Simulation summary

| Crystal | Space group | Case | Method | Remark | Result | measured |
|---|---|---|---|---|---|---|
| Fe₃Pt₂Ni₃ | P4mm | under uniaxial strain of -1.5% in the [110] direction | DFT (PBEsol) | - | unit-cell edge length a 3.593 Å; unit-cell parameter c 7.422 Å; crystallographic density Dx 12.72 g/cm³; nearest-neighbor distance averaged over all atoms 2.518 Å; distance from iron to the closest atom in its first coordination shell 2.511 Å; maximum first-shell bond length around iron 2.681 Å | - |
| Fe3RhN | Pm-3m | -0.8% biaxial strain in the (111) plane | DFT-LDA | doubtful | net spin moment 1.30 μB/atom | unstrained Fe3RhN (Pm-3m): saturation moment per atom = 1.66 μB (powder, saturation magnetisation) |
| Rh (metallic rhodium) | Fm3̄m | - | rSCAN | - | elastic constant C44 195.4 GPa; Voigt-Reuss-Hill Poisson ratio ν_VRH 0.260; vL (polycrystal) 6.329 km s⁻¹; transverse elastic wave velocity in the polycrystal 3.602 km s⁻¹; θD from the mean sound velocity 497.8 K | C44 = 184 GPa (single crystal), Poisson's ratio = 0.26 (fcc, 298 K, annealed), longitudinal speed of sound = 6 km/s (polycrystal), transverse speed of sound = 3470 m/s, Debye temperature = 512 K (compiled low-temperature limit) |
| Fe7Co5Ni2 | P2/m | -1% uniaxial strain along [001] | EAM (force field) | - | E(ε) − E(0) 0.254 meV per atom; axial stress under uniaxial loading (tensile positive) -0.728 GPa | - |
| WMoSe₄ | P3̄m1 | - | rVV10 | - | elastic constant C33 55.60 GPa; elastic constant C44 14.14 GPa; Voigt-Reuss-Hill Poisson ratio ν_VRH 0.236 | - |
| Hf₃ZrO₈ | I4̄2m | - | rVV10+U | - | mean atomic volume 11.6 Å^3/atom | - |
| CsCl-type TiCu | - | - | DFT-LDA | - | N(E) within ~0.2 eV of EF 1.397 states/eV per atom; Fermi-surface average of vF 2.347 10⁵ m/s; spin polarization P close to the Fermi level 1.31 %; maximum atom-resolved spin moment 0.325 μ_B | - |
| cubic rubidium trifluorozincate | - | [110], [001] shear strain component = +1.5% | DFT (PBEsol) | - | total (electronic + ionic) dielectric constant 8.1 | - |
| TiSi₂C₃ | P3m1 | ε_biax = -4.5% in the (0001) plane, all other strains zero | PET-OMat-S (machine-learned potential) | - | E(ε) − E(0) 74.66 meV per atom; average in-plane stress (tensile positive) -25.66 GPa | - |
| cubic germanium monotelluride | Fm3̄m | - | r2SCAN meta-GGA | - | unit-cell edge length a 5.969 Å; crystallographic density Dx 6.254 g/cm³; nearest-neighbor distance averaged over all atoms 2.984 Å | a = 6.02 Å (cubic), density = 6.14 g/cm³ (halite) |
| α-quartz beryllium difluoride | P3₁21 | [112̄0], [0001] shear strain component = +2.25% | GW (G₀W₀@PBEsol) | - | calculated lowest direct bandgap 12.99 eV | - |
| Ta2O5 | Cmmm | -0.5% biaxial strain in the (001) plane | rev-vdW-DF2 | - | directional harmonic mean hole mass ⟨1/mh*⟩⁻¹ 2.011 m0; E(ε) − E(0) 1.285 meV per atom; average in-plane stress (tensile positive) -3.017 GPa | - |
| Co₃Ag₃Sn₂ | R3m | - | DFT (PBE) | - | E_f 0.26 eV/atom | - |
| WS₂ (tungsten disulphide) | - | two-dimensional structure, +0.5% uniaxial strain along the shortest lattice vector | DFT (PBE) | - | VBM depth below vacuum 5.69 eV | - |
| LiFeF₄ | I4₁/amd | at p = 2.5 GPa | DFT (PBEsol) | not the ground state | net spin moment 0.83 μB/atom | - |
| Sn₄S₃SeTe₄ | P3m1 | - | DFT-LDA | - | mean atomic volume 25.4 Å^3/atom | - |